DFT results

We ran DFT-r2SCAN on LaFeF6 in Fm-3m (+0.8% biaxial strain in the (110) plane) and found that its largest local magnetic moment (spin contribution) is 4.199 μ_B, its energy difference ΔE with respect to the unstrained lattice is 0.914 meV per atom and its avg. in-plane stress (+ = tension) is 0.931 GPa.
We ran DFT-HSE06 on YInN2 in I41/amd and found that its computed band-gap energy is 2.15 eV.
We ran rev-vdW-DF2 on ordered Sn0.5Ge0.25Si0.25 in C2, monoclinic and found that its mean atomic volume is 28.3 A^3/atom.
We ran vdW-DF2 on ordered Pt3Si0.5Ge1.5 in C2/m, monoclinic and found that its DOS within ~0.2 eV of EF is 0.451 states/eV per atom.
We ran DFT-r2SCAN on AuBiS2 in R-3m, rhombohedral (+1.5% (0001) biaxial strain) and found that its energy difference ΔE with respect to the unstrained lattice is 1.984 meV per atom and its avg. in-plane stress (+ = tension) is 0.733 GPa.
When tantalum monosulfide in R-3m, rhombohedral is calculated with AM05, the DOS within ~0.2 eV of EF is 0.862 states/eV per atom and the ⟨vF⟩ is 5.338 10⁵ m/s.
We ran N12 on InGaP2 in Cmmm and found that its minimum optical phonon frequency ω_min at the Γ point (imaginary modes negative) is 56.25 cm^-1, its direction-averaged optical dielectric constant is 9.210 and its mean long-wavelength refractive index is 3.035.
We ran HSEsol on HgPb3S3Se in Pmmm and found that its DOS within ~0.2 eV of EF is 0.035 states/eV per atom.
When MgPtNiAl in F-43m is calculated with DFT (LDA), the DOS within ~0.2 eV of EF is 0.469 states/eV per atom and the ⟨vF⟩ is 6.810 10⁵ m/s.
When ZrTiAg in I4mm, tetragonal (uniaxial [100] strain of -2%) is calculated with EAM (force field) (remark: without LO-TO splitting), the highest phonon wavenumber at q = 0 (without LO–TO splitting) is 222 cm^-1.
When HgZn2S3 in R3m is calculated with Stillinger-Weber (force field), the modulus of rigidity (Hill average) is 26.96 GPa, the aggregate Young's modulus Y (VRH) is 73.20 GPa, the C11 is 128.0 GPa, the C12 is 66.81 GPa, the C13 is 63.99 GPa and the C33 is 126.5 GPa.
When AlB6N4P3 in R3m, rhombohedral is calculated with GFN1-xTB (tight binding), the mean atomic volume is 9.3 A^3/atom.
When RbNaS in F-43m, cubic is calculated with HLE17, the electron band mass is 0.41 m_e.
We ran r²SCAN+D4 on Al4P2AsSb in P-4m2 (remark: doubtful: it includes the strain energy of another functional's geometry) and found that its enthalpy of formation is -0.53 eV/atom.
When Mg6ZnGa in Pm-3, cubic is calculated with DFT-PBEsol, the mean atomic volume is 20.0 A^3/atom.
When nickel tungstate in P2/c, monoclinic (+1.5% (010) biaxial strain) is calculated with DFT-PBEsol (remark: not the ground state), the mean atomic volume is 10.6 A^3/atom. Measurements on unstrained NiWO4 (P2/c) find a volume of 10.65 Å³/atom (diffraction).